Computed values

zinc-blende InP [F-43m], (110) surface plane, 10.3 Å film by LDA => surface energy 0.80 J/m2; vs measured: surface energy = 0.86 J/m² (single crystal, (110) face, indentation bend fracture)
NiFe₃ [Cmmm], (010) surface plane, 3.9 Å film by GGA-PBEsol => net moment 2.26 μB/atom
AlCu₂Ni [F-43m], (110) surface plane, 6.0 Å film by GGA-PBEsol => mean distance to the nearest neighbour 2.432 Å, distance between the film's outermost nuclei 4.179 Å, shortest distance between two atoms 2.387 Å
SiO₂ [C2], neutral silicon self-interstitial (Siᵢ), 24-atom cell, O-rich by r²SCAN (remark: doubtful: it includes the strain energy of another functional's geometry) => defect formation energy 12.22 eV
beta-Ga2O3 [C2/m], (001) surface, 11.3 Å film by GGA-PBEsol => electron affinity 5.70 eV; vs measured: Ga2O3 (C2/m): electron affinity = 4 eV
In₂ScY₃N₆ [Pmmm], neutral nitrogen self-interstitial (Nᵢ), 24-atom cell, from the pure elements by r²SCAN => defect formation energy 1.48 eV
NiPtO₄ [C2/m], 2D sheet, 1 layer by PBE+D3(BJ) => mean distance to the nearest neighbour 1.928 Å, height between the outermost atoms 1.942 Å, lattice constant a 2.990 Å, lattice constant b 5.162 Å
ZnMgO₂ [R-3m] by GGA-PBEsol => theoretical smallest direct gap 2.113 eV; vs measured: ZnMgO2 (alloy, P63mc): band gap = 4.5 eV (film)
GeSi3O8 [Cmmm], neutral O vacancy (site 3 of 3), 24-atom cell, from the pure elements by r²SCAN (remark: doubtful: it includes the strain energy of another functional's geometry) => defect formation energy 6.90 eV
OsRuAl4 [C2/m] by GGA-PBEsol (remark: without LO-TO splitting) => top optical phonon 460 cm-1
TiO₂-B, (100) surface plane, 11.6 Å film by PBE+U (remark: doubtful: it includes the strain energy of another functional's geometry) => surface energy 1.26 J/m2; vs measured: TiO2 (rutile, P42/mnm): mean surface energy = 2.2 J/m² (anhydrous surface)
alpha-cristobalite GeO₂, (001) surface plane, 5.4 Å film by PBE+D3 => electron affinity 5.86 eV
AlYLiSi₂ [Imm2] by RPBE => density of states within about 0.4 eV of the Fermi level 0.465 states/eV per atom
AlGaN₂ [Pmn2₁], (100) surface plane, 9.4 Å film by GGA-PBEsol => mean distance to the nearest neighbour 1.861 Å, distance between the film's outermost nuclei 7.963 Å, shortest distance between two atoms 1.790 Å
K2Te [Fm-3m], (111) surface, 4.8 Å film by rSCAN => theoretical band gap 2.33 eV
SrAgAs [P63/mmc], (11-20) surface, 4.4 Å film by LDA => mean distance to the nearest neighbour 2.700 Å, distance between the film's outermost nuclei 2.205 Å, shortest distance between two atoms 2.521 Å